Calculated properties

When trigonal lithium ytterbium aluminum fluoride (LiYbAlF6) (#163) is calculated with r²SCAN shifted to the HSE06 gap, the n∞ is 1.44, the ε_inf is 2.08, the refractive index at 589 nm is 1.45, the birefringence Δn at long wavelengths is 0.002, the birefringence at 589 nm is 0.002 and the Abbe value is 54.
When triclinic F6 O2 V3 (#2) is calculated with r²SCAN+U shifted to the HSE06 gap, the n∞ is 1.99, the ε_inf is 3.95, the refractive index at 589 nm is 2.39, the birefringence Δn at long wavelengths is 0.742, the birefringence at 589 nm is 1.493 and the direct absorption edge (α = 1 μm⁻¹) is 2.21 eV.
When trigonal rubidium barium nickel fluoride (Rb3BaNi2F9) (#164) is calculated with r²SCAN+U shifted to the HSE06 gap, the n∞ is 1.50, the ε_inf is 2.26, the refractive index at 589 nm is 1.51, the birefringence Δn at long wavelengths is 0.013, the birefringence at 589 nm is 0.014 and the Abbe value is 77.
When monoclinic Ge1 O3 Sn1 (#14) is calculated with r²SCAN+rVV10 shifted to the HSE06 gap, the n∞ is 1.90, the ε_inf is 3.62, the refractive index at 589 nm is 1.97, the birefringence Δn at long wavelengths is 0.043, the birefringence at 589 nm is 0.042 and the Abbe value is 18.
When orthorhombic plutonium hafnium oxide (PuHfO3) (#62) is calculated with r²SCAN shifted to the HSE06 gap, the n∞ is 2.89, the ε_inf is 8.34, the refractive index at 589 nm is 2.87, the birefringence Δn at long wavelengths is 0.091, the birefringence at 589 nm is 0.235 and the direct absorption edge (α = 1 μm⁻¹) is 1.34 eV.
When cubic cesium sodium vanadium chloride (Cs2NaVCl6) (#225) is calculated with r²SCAN+U+rVV10 shifted to the HSE06 gap, the n∞ is 1.74, the ε_inf is 3.03, the refractive index at 589 nm is 1.77, the Abbe value is 29, the direct absorption edge (α = 1 μm⁻¹) is 3.13 eV and the calculated energy difference ΔE (absorption onset minus band gap) is 0.17 eV.
When cubic Cs3Co(NO2)6 (cesium cobaltinitrite) (#202) is calculated with r²SCAN+U shifted to the HSE06 gap, the n∞ is 1.74, the ε_inf is 3.03, the refractive index at 589 nm is 1.79, the Abbe value is 20, the direct absorption edge (α = 1 μm⁻¹) is 4.56 eV and the calculated energy difference ΔE (absorption onset minus band gap) is 0.03 eV.
When tetragonal chromium hafnium vanadium oxide (CrHfVO6) (#102) is calculated with r²SCAN+U shifted to the HSE06 gap, the n∞ is 2.60, the ε_inf is 6.76, the refractive index at 589 nm is 3.04, the birefringence Δn at long wavelengths is 0.154, the birefringence at 589 nm is 0.129 and the direct absorption edge (α = 1 μm⁻¹) is 2.22 eV.
When Cs2Pb(CO3)2 (R-3m) is calculated with r²SCAN shifted to the HSE06 gap + SOC, the n∞ is 1.75, the ε_inf is 3.06, the refractive index at 589 nm is 1.78, the birefringence Δn at long wavelengths is 0.158, the birefringence at 589 nm is 0.173 and the Abbe value is 35.
We ran r²SCAN shifted to the HSE06 gap on NaAcCd2O4 (I4/mmm) and found that its n∞ is 2.15, its ε_inf is 4.60, its refractive index at 589 nm is 2.30, its birefringence Δn at long wavelengths is 0.003, its birefringence at 589 nm is 0.119 and its direct absorption edge (α = 1 μm⁻¹) is 2.17 eV.
When monoclinic praseodymium zinc palladium oxide (Pr2ZnPdO6) (#14) is calculated with r²SCAN shifted to the HSE06 gap, the n∞ is 2.45, the ε_inf is 5.99, the refractive index at 589 nm is 2.61, the birefringence Δn at long wavelengths is 0.035, the birefringence at 589 nm is 0.042 and the Abbe value is 11.
We ran r²SCAN shifted to the HSE06 gap on rhombohedral potassium barium niobium oxide (KBa3NbO6) (#167) and found that its n∞ is 1.97, its ε_inf is 3.89, its refractive index at 589 nm is 2.02, its birefringence Δn at long wavelengths is 0.022, its birefringence at 589 nm is 0.024 and its Abbe value is 29.
We ran r²SCAN shifted to the HSE06 gap on rhombohedral rubidium barium chromium oxide (Rb2BaCr2O8) (#166) and found that its n∞ is 1.92, its ε_inf is 3.69, its refractive index at 589 nm is 1.98, its birefringence Δn at long wavelengths is 0.010, its birefringence at 589 nm is 0.013 and its Abbe value is 22.
When trigonal barium calcium cadmium bromide (BaCaCdBr6) (#163) is calculated with r²SCAN+rVV10 shifted to the HSE06 gap, the n∞ is 1.81, the ε_inf is 3.26, the refractive index at 589 nm is 1.84, the birefringence Δn at long wavelengths is 0.010, the birefringence at 589 nm is 0.011 and the Abbe value is 30.
When orthorhombic N4 Si1 Sn1 Zn2 (#31) is calculated with r²SCAN shifted to the HSE06 gap, the n∞ is 2.26, the ε_inf is 5.10, the refractive index at 589 nm is 2.35, the birefringence Δn at long wavelengths is 0.043, the birefringence at 589 nm is 0.052 and the direct absorption edge (α = 1 μm⁻¹) is 2.72 eV.
When tetragonal cobalt iridium oxide (Co2IrO6) (#136) is calculated with r²SCAN+U shifted to the HSE06 gap, the n∞ is 3.83, the ε_inf is 14.7, the refractive index at 589 nm is 4.69, the birefringence Δn at long wavelengths is 0.203, the birefringence at 589 nm is 0.363 and the direct absorption edge (α = 1 μm⁻¹) is 1.27 eV.
We ran r²SCAN+rVV10 shifted to the HSE06 gap on tetragonal Cs1 Cu1 O2 Rb4 Se1 (#123) and found that its n∞ is 1.79, its ε_inf is 3.20, its refractive index at 589 nm is 1.86, its birefringence Δn at long wavelengths is 0.032, its birefringence at 589 nm is 0.044 and its direct absorption edge (α = 1 μm⁻¹) is 2.79 eV.
When cubic rubidium borohydride (#216) is calculated with r²SCAN shifted to the HSE06 gap, the n∞ is 1.50, the ε_inf is 2.26, the refractive index at 589 nm is 1.52, the Abbe value is 51, the direct absorption edge (α = 1 μm⁻¹) is 7.45 eV and the calculated energy difference ΔE (absorption onset minus band gap) is 0.11 eV.
When MnAsO4 (Pnc2) is calculated with r²SCAN+U shifted to the HSE06 gap, the n∞ is 2.23, the ε_inf is 4.96, the refractive index at 589 nm is 2.40, the birefringence Δn at long wavelengths is 0.090, the birefringence at 589 nm is 0.174 and the direct absorption edge (α = 1 μm⁻¹) is 2.37 eV.
We ran r²SCAN shifted to the HSE06 gap on MgAl2Si6O16 (P1) and found that its n∞ is 1.50, its ε_inf is 2.24, its refractive index at 589 nm is 1.51, its birefringence Δn at long wavelengths is 0.014, its birefringence at 589 nm is 0.015 and its Abbe value is 82.
When C10H12N2O8S2 (P-1) is calculated with r²SCAN+rVV10 shifted to the HSE06 gap, the n∞ is 1.67, the ε_inf is 2.77, the refractive index at 589 nm is 1.69, the birefringence Δn at long wavelengths is 0.222, the birefringence at 589 nm is 0.239 and the Abbe value is 37.
When monoclinic Cl1 Ge1 La1 O3 (#12) is calculated with r²SCAN shifted to the HSE06 gap, the n∞ is 1.87, the ε_inf is 3.51, the refractive index at 589 nm is 1.90, the birefringence Δn at long wavelengths is 0.038, the birefringence at 589 nm is 0.041 and the Abbe value is 46.
When C13H19NO5 (P21) is calculated with r²SCAN+rVV10 shifted to the HSE06 gap, the n∞ is 1.62, the ε_inf is 2.61, the refractive index at 589 nm is 1.63, the birefringence Δn at long wavelengths is 0.055, the birefringence at 589 nm is 0.059 and the Abbe value is 52.
We ran r²SCAN+rVV10 shifted to the HSE06 gap on monoclinic thallium silver hafnium telluride (Tl2Ag2HfTe4) (#12) and found that its n∞ is 3.65, its ε_inf is 13.3, its refractive index at 589 nm is 4.50, its birefringence Δn at long wavelengths is 0.427, its birefringence at 589 nm is 0.755 and its direct absorption edge (α = 1 μm⁻¹) is 0.71 eV.
We ran r²SCAN shifted to the HSE06 gap on monoclinic sodium calcium neptunium sulfide (Na2Ca3NpS6) (#12) and found that its n∞ is 2.15, its ε_inf is 4.63, its refractive index at 589 nm is 2.24, its birefringence Δn at long wavelengths is 0.055, its birefringence at 589 nm is 0.072 and its Abbe value is 15.
We ran r²SCAN+rVV10 shifted to the HSE06 gap on triclinic H2 Rb3 Sb1 (#2) and found that its n∞ is 2.05, its ε_inf is 4.19, its refractive index at 589 nm is 2.33, its birefringence Δn at long wavelengths is 0.055, its birefringence at 589 nm is 0.241 and its direct absorption edge (α = 1 μm⁻¹) is 2.25 eV.
We ran r²SCAN+rVV10 shifted to the HSE06 gap on monoclinic plutonium tin fluoride (PuSn2F8) (#12) and found that its n∞ is 1.82, its ε_inf is 3.30, its refractive index at 589 nm is 2.01, its birefringence Δn at long wavelengths is 0.100, its birefringence at 589 nm is 0.215 and its direct absorption edge (α = 1 μm⁻¹) is 2.15 eV.
We ran r²SCAN shifted to the HSE06 gap on monoclinic B3 In1 O6 (#5) and found that its n∞ is 1.60, its ε_inf is 2.57, its refractive index at 589 nm is 1.62, its birefringence Δn at long wavelengths is 0.095, its birefringence at 589 nm is 0.099 and its Abbe value is 60.
When zinc-blende beryllium telluride is calculated with r²SCAN shifted to the HSE06 gap, the n∞ is 2.59, the ε_inf is 6.69, the refractive index at 589 nm is 2.73, the Abbe value is 16, the direct absorption edge (α = 1 μm⁻¹) is 4.48 eV and the calculated energy difference ΔE (absorption onset minus band gap) is 1.79 eV. Measurements on it find a refractive index of 2.65 (at 589 nm) and an electronic permittivity of 6.9.
When SrCd(SO4)2 (P-3) is calculated with r²SCAN shifted to the HSE06 gap, the n∞ is 1.63, the ε_inf is 2.66, the refractive index at 589 nm is 1.64, the birefringence Δn at long wavelengths is 0.025, the birefringence at 589 nm is 0.027 and the Abbe value is 74.
When monoclinic lithium barium nickel fluoride (LiBaNiF6) (#9) is calculated with r²SCAN+U shifted to the HSE06 gap, the n∞ is 1.54, the ε_inf is 2.37, the refractive index at 589 nm is 1.56, the birefringence Δn at long wavelengths is 0.048, the birefringence at 589 nm is 0.054 and the Abbe value is 26.
When triclinic K2 Mg1 O10 Si4 (#2) is calculated with r²SCAN shifted to the HSE06 gap, the n∞ is 1.52, the ε_inf is 2.31, the refractive index at 589 nm is 1.53, the birefringence Δn at long wavelengths is 0.008, the birefringence at 589 nm is 0.008 and the Abbe value is 77.